| crystal | space group | case | functional | cell volume per atom [Å^3/atom] | measured |
|---|---|---|---|---|---|
| Fe2CoNi | Cm, #8 | under an applied pressure of 2.5 GPa | SevenNet-0 (machine-learned potential) | 11 | - |
| LiInIr4O8 | F-43m, #216 | biaxially strained by +1% in the (001) plane | PET-MAD-S 1.6 (machine-learned potential) | 12 | - |
| HfZrTi2S8 | Pm, #6 | biaxially strained by -2.4% in the (001) plane | PBEsol | 18 | - |
| SrS2 | I4/mmm | - | PBEsol | 25 | - |
| NbMo5IrPt | Pmm2, #25 | - | r2SCAN | 16 | - |
| Sb2S3 | R-3m | - | PET-OMAD-S+D3(BJ) (machine-learned potential) | 22 | Sb2S3 (Pnma): volume = 24.37 Å³/atom (diffraction) |
| NbSnC2 | P-4m2 | - | MACE-MPA-0 (machine-learned potential) | 16 | - |
| wurtzite indium monoantimonide | P63mc, #186 | biaxially strained by +1% in the (0001) plane | TPSS | 37 | unstrained InSb (F-43m): volume = 33.85 Å³/atom (diffraction) |
| ZrWMo2N4 | P2/m, #10 | under uniaxial strain of +3% in the [010] direction | r2SCAN | 11 | - |
| niobium(IV) oxide | I41/a, #88 | - | MACE-MPA-0 (machine-learned potential) | 12 | - |
| Pt2NiCu3 | Cm, #8 | biaxially strained by -2% in the (001) plane | EAM (force field) | 12 | - |
| Rh2O3 | R-3c | - | r²SCAN+D3(BJ) | 10 | - |